Simulation summary

1. ordered Ge0.5Si0.5C (P-4m2): LDA hole eff. mass (directional harmonic avg.) 0.421 m_e
2. PbOS (P4/nmm): PBE+D3(BJ) formation energy from the elements -0.32 eV/atom
3. Ge2As2Te5 (P-3m1), +2.4% equibiaxial strain in (0001), other strain components zero: LDA calculated minimum direct band gap 0.373 eV
4. Co3Ni3PdZn (P4mm), -0.5% isotropic strain within the (110) plane: PBEsol magnetic moment 0.87 μ_B/atom
5. NbW2MoSi8 (Cmmm): PBEsol (remark: doubtful: the average over energy may be far from the value at the Fermi level itself, and can even change the other way) N(E) within ~0.4 eV of E_F 0.235 states/eV per atom
6. ordered In0.75Ga0.25Se (P3m1), +2% isotropic strain within the (0001) plane: PBE+D3(BJ) E_strained − E_unstrained 4.979 meV per atom, mean in-plane normal stress in the tension-positive convention 1.480 GPa
7. WNbMo2 (Fm-3m): MACE-MPA-0 (machine-learned potential) cell volume per atom 16.4 Å^3/atom
8. MgGeN2 (Pna2_1), in the unit cell of MgSiN2: PBEsol (remark: without LO-TO splitting) ω_max(Γ) 856 1/cm
9. S (P3121): HSE06 calculated minimum direct band gap 3.282 eV
10. NbWGeSi3 (Cm): MACE-MPA-0 (machine-learned potential) B_0 207 GPa
11. SnAsSe, 2D sheet: r2SCAN CBM depth below vacuum 4.02 eV
12. orthorhombic MgSiN2 (Pna21), +1% biaxial strain in the (010) plane: PBE+D3 calculated minimum direct band gap 4.493 eV [lab value: MgSiN2 (Pna21): smallest direct gap 6.35 eV (film, optical transmittance)]
13. ScVPSb (P6_3mc), under 5 GPa: PBE cell volume per atom 17.9 Å^3/atom
14. LiInTe2 (P3m1), +2.25% equibiaxial strain in (0001), other strain components zero: PBE (remark: without LO-TO splitting) ω_max(Γ) 315 1/cm
15. NiGe2 (Cmce), +2% equibiaxial strain in (001), other strain components zero: PBEsol N(E) within ~0.4 eV of E_F 0.387 states/eV per atom, mean in-plane normal stress in the tension-positive convention 5.538 GPa
16. Hf3Nb2 (P3m1): RPBE N(E) within ~0.2 eV of E_F 1.287 states/eV per atom
17. 1T-HfSe2 (P-3m1): rev-vdW-DF2 lowest zone-center optical phonon frequency (negative if imaginary) 98.56 1/cm
18. zinc blende TaC: WC+SOC N(E) within ~0.2 eV of E_F 0.377 states/eV per atom, mean Fermi velocity ⟨v_F⟩ 6.650 10⁵ m/s
19. cubic perovskite PbSnO3 (Pm-3m): PBE0@PBE calculated minimum direct band gap 5.057 eV [lab value: PbSnO3 (Fd-3m): band gap 2.8 eV (powder, UV-vis diffuse reflectance)]
20. MnRuCo2Si2 (P-3m1): LDA N(E) within ~0.2 eV of E_F 0.566 states/eV per atom, spin polarization ratio near the Fermi energy 48.33 %, maximum spin magnetic moment on a single atom 2.896 μB
21. Hf6CN5 (P-3m1), uniaxial [1-100] strain of -0.5%: PBEsol N(E) within ~0.4 eV of E_F 0.270 states/eV per atom, E_strained − E_unstrained 0.353 meV per atom, uniaxial stress (tension positive) -1.958 GPa
22. In3Al3NSb5 (P3m1): LDA cell volume per atom 28.0 Å^3/atom
23. PdCu3InBi (P-6m2): MACE-MPA-0 (machine-learned potential) cell volume per atom 17.5 Å^3/atom
24. alpha′-Ag3In (Pm-3m), uniaxial [001] strain of +3%: r2SCAN (remark: doubtful: the k-mesh, or the interpolation on it, may be too coarse) cell volume per atom 18.4 Å^3/atom [lab value: unstrained Ag3In (Pm-3m): volume 17.79 Å³/atom (diffraction)]
25. ordered Hf0.2Ti0.8Se2 (P-3m1): optB88-vdW calculated electronic band gap 0.00 eV
26. RbNa2FeF5 (P4/mbm): PBE+U unit cell dimension a 6.857 Å, cell parameter along the c axis 6.047 Å
27. Sn2Te2SeS (Pm): PET-MAD-S 1.6 (machine-learned potential) formation energy from the elements -0.24 eV/atom
28. ordered Pd2Si0.5Ge0.5 (P-6m2): MACE-MPA-0 (machine-learned potential) cell volume per atom 14.9 Å^3/atom
29. BiI3 (P-3), +1.2% biaxial strain in the (0001) plane: HSE06@PBE calculated minimum direct band gap 3.092 eV [lab value: unstrained BiI3 (R-3): smallest direct gap 1.96 eV (single crystal, spectroscopic ellipsometry)]
30. ordered SnSe1.25S0.75 (P3m1): PET-MAD-S 1.6+D3(BJ) (machine-learned potential) Voigt–Reuss–Hill shear modulus 20.30 GPa, Hill-averaged Young's modulus 51.61 GPa, total energy with respect to the Cm configuration with 58% unlike-atom pairs 3.365 meV per atom, ν (Hill average) 0.271
31. HfTaTi2Si4 (Pmm2), at 3 GPa: PBEsol N(E) within ~0.2 eV of E_F 0.583 states/eV per atom
32. PbZnO2 (P4mm): r²SCAN+rVV10 formation energy from the elements -1.21 eV/atom